Calculated properties

Within PBEsol, KInS2 (space group No. 166) (remark: without LO-TO splitting) is found to have a top zone-centre optical mode of 281 cm⁻¹. ZrReSe4 (space group No. 187) (+1.6% uniaxial strain along [11-20]) was studied in PBE+D3(BJ), where its lattice parameter a equals 3.482 Å, its c-axis length equals 12.34 Å, its ρ equals 7.497 g/cm3, its mean nearest-neighbour distance equals 2.597 Å, its smallest first-neighbour distance of selenium equals 2.532 Å and its distance from selenium to the furthest atom in its first coordination sphere equals 2.667 Å. CaHCl (space group No. 194) was studied in SCAN, where its computed direct band gap equals 4.189 eV. RhCo (space group No. 227) was studied in PBEsol (remark: doubtful: it includes the strain energy of another functional's geometry), where its energy relative to the ordered R-3m structure equals -4.493 meV per atom. Within PBE+D3(BJ), ZrPtS4 (space group No. 10) (+3% uniaxial strain along [001]) is found to have a frequency of the lowest Γ-point optical mode (negative values denote imaginary frequencies) of -121.5 cm⁻¹. HfWO5 (space group No. 31) (at 4 GPa) was studied in r2SCAN, where its electron band mass equals 0.73 m_e. LaFeSb3 (space group No. 57) was studied in PBE, where its net magnetization equals 0.28 μB/atom. Na2SO (space group P31m) (+1% biaxial strain in the (0001) plane) was studied in PBE, where its lattice parameter a equals 7.247 Å, its c-axis length equals 4.819 Å, its ρ equals 2.137 g/cm3, its mean nearest-neighbour distance equals 2.057 Å, its smallest first-neighbour distance of sodium equals 2.288 Å and its distance from sodium to the furthest atom in its first coordination sphere equals 2.506 Å. As measured, Ta2O5 (phase not stated) has a band gap of 4.0 eV. Ta2O5 (space group No. 59) was studied in HSE06@PBE, where its computed band gap equals 4.00 eV. RbNaPb2Br6 (space group No. 123) was studied in LDA (remark: without LO-TO splitting), where its top zone-centre optical mode equals 173 cm⁻¹. Within MACE-MPA-0 (machine-learned potential), RuB2 (space group Pmmn) (+2.4% biaxial strain in the (001) plane, other dimensions held) (remark: without LO-TO splitting) is found to have a top zone-centre optical mode of 607 cm⁻¹. Within r2SCAN, Al2NP (space group P3m1) (-3% biaxial strain in the (0001) plane) is found to have a strain energy of 23.38 meV per atom and a ⟨σ∥⟩ (tension positive) of -8.654 GPa. Within LDA, Hg5S3Se2 (space group No. 160) is found to have a C44 of 12.68 GPa, a Poisson's ratio νH in the Hill approximation of 0.385, a longitudinal acoustic velocity (polycrystalline average) of 3.192 km s⁻¹, a speed of sound (shear waves, polycrystal) of 1.380 km s⁻¹ and an elastic Debye temperature θD of 156.4 K. LuTaO4 (space group No. 115) was studied in PBE (remark: doubtful), where its electron band mass equals 0.70 m_e. When unstrained CuO (C2/c) is measured, the volume is 9.85 Å³/atom (diffraction). CuO (space group P42/mmc) (+0.5% biaxial strain in the (001) plane) was studied in LDA, where its cell volume per atom equals 10.4 Å3/atom. La2FeAlO6 (space group No. 148) (-1.5% biaxial strain in the (0001) plane) was studied in SevenNet-l3i5 (machine-learned potential), where its strain energy equals 5.032 meV per atom and its ⟨σ∥⟩ (tension positive) equals -4.103 GPa.